Calculated properties

crystal & space group & case & theory & remark & VBM depth below vacuum [eV] & lab value \\
\hline
NaCdSbS3 & C2/c & (001) surface, 16.5 Å film & HISS & - & 5.7 & - \\
Rb2KCoH6 (1 1 0) surface & Fm-3m, cubic & 11.7 Å film & r2SCAN & - & 2.8 & - \\
InAl2NP2 & Imm2 & (100) surface, 5.6 Å film & vdW-DF2 & - & 5.5 & - \\
SrCaSn & - & (110) film, about 11 Å thick & TASK & - & 3.0 & - \\
LaPTe (0 1 0) surface & Pnma, orthorhombic & 8.0 Å film & HSEsol & - & 4.7 & - \\
BeZnSe2 & - & (010) surface slab, about 8 Å thick ({110} on the underlying cubic axes) & PBEsol & - & 5.7 & - \\
NaMg2InSe4 (1 0 0) surface & I-42m, tetragonal & 9.4 Å film & PBEsol & - & 5.5 & - \\
MoReS4 & Cm & sheet, 2 layers & vdW-DF-C09 & - & 4.9 & - \\
CdCl2 & R-3m & sheet, 1 layer & HSE06@PBE & - & 8.9 & - \\
SrTiO3 (11-20) surface & R-3, rhombohedral & 8.0 Å film & r2SCAN+D3(BJ)-ATM+SOC & - & 6.0 & SrTiO3 (cubic perovskite, Pm-3m): ionisation energy 7.5 eV ((001) face, photoelectron spectroscopy) \\
SrAg2GeS4 & I222 & (001) surface, 11.4 Å film & HSE06 & - & 5.6 & - \\
CuGaTe2 & P3m1 & (11-20) surface, 6.4 Å film & r2SCAN & - & 5.0 & - \\
AcOBr (1 0 0) surface & P4/nmm, tetragonal & 10.7 Å film & HSE12 & - & 6.4 & - \\
Tl2Se3 & C2/c & (010) surface, 12.6 Å film & HSE06 & - & 5.0 & - \\
AsO2 & Pnma & sheet, 1 layer & TASK & - & 9.2 & - \\
In2SnO5 (0 0 1) surface & Cmcm, orthorhombic & 10.5 Å film & PBEsol & - & 7.1 & - \\
Al2PAs & Pmn21 & (100) surface, 9.8 Å film & PBEsol+D3(BJ) & - & 5.5 & - \\
SiSn & P63mc & (11-20) surface, 4.2 Å film, hydrogen-capped & PBEsol & - & 5.4 & - \\
In3GaPSb3 & Cm & (010) surface, 8.8 Å film & r2SCAN & - & 4.9 & - \\
CrSeI & P21/m, monoclinic & atomically thin sheet, 2 layers & HSE12s & - & 5.9 & - \\
Cs2GeCl4Br2 (1 0 0) surface & I4/mmm, tetragonal & 11.1 Å film & SCAN+rVV10 & - & 6.9 & - \\
FeMoO4Cl & P4/nmm & sheet, 2 layers & HSE06 & not the ground state & 9.2 & - \\
MnZn2N3 (1 0 0) surface & Cmc21, orthorhombic & 14.1 Å film & HSE03 & not the ground state; doubtful: this k-mesh is coarse for a metal & 5.1 & - \\
Ca2NbN3 & C2/c & (001) surface, 10.5 Å film & vdW-DF3-opt2 & - & 3.8 & - \\
Ba2AuO2I (11-20) surface & R-3m, rhombohedral & 6.5 Å film & PBEsol & - & 3.7 & - \\
GaAlBAs3 (1 0 0) surface & Imm2, orthorhombic & 11.3 Å film & HSE03 & - & 5.0 & - \\
CdHgSSe & P3m1 & (11-20) surface, 6.4 Å film & LDA & - & 5.8 & - \\
zinc-blende CdSe (1 1 0) surface & F-43m, cubic & 10.8 Å film & PBEsol & - & 5.7 & CdSe (phase not stated): ionisation energy 6.62 eV (single crystal, (110) face, 1x1 surface) \\
TaMoSe4 & - & atomically thin sheet & HSE06 & - & 5.8 & - \\
GaF3 & R-3c & (10-10) surface, 7.2 Å film & PBEsol & - & 9.7 & - \\
alpha-CuAlBr4 (1 0 1) surface & - & 15.0 Å film & GAM & - & 5.7 & - \\
HgZn2Te3 (1 0 0) surface & I-4m2, tetragonal & 6.6 Å film & HSE06 & - & 5.5 & - \\